Simulation summary

formula & space group & case & measured & functional & remark & result \\
\hline
zinc-blende CuCl & F-43m & -1% uniaxial strain along [001] & unstrained CuCl (F-43m): highest zone-centre phonon 173 cm⁻¹ (single crystal, 80 K, Raman) & GFN1-xTB (tight binding) & without LO-TO splitting & highest phonon wavenumber at q = 0 (without LO–TO splitting) 219 1/cm \\
CSi7 & Pm, No. 6 & - & - & DFT (r2SCAN) & - & ΔEf 0.17 eV per atom \\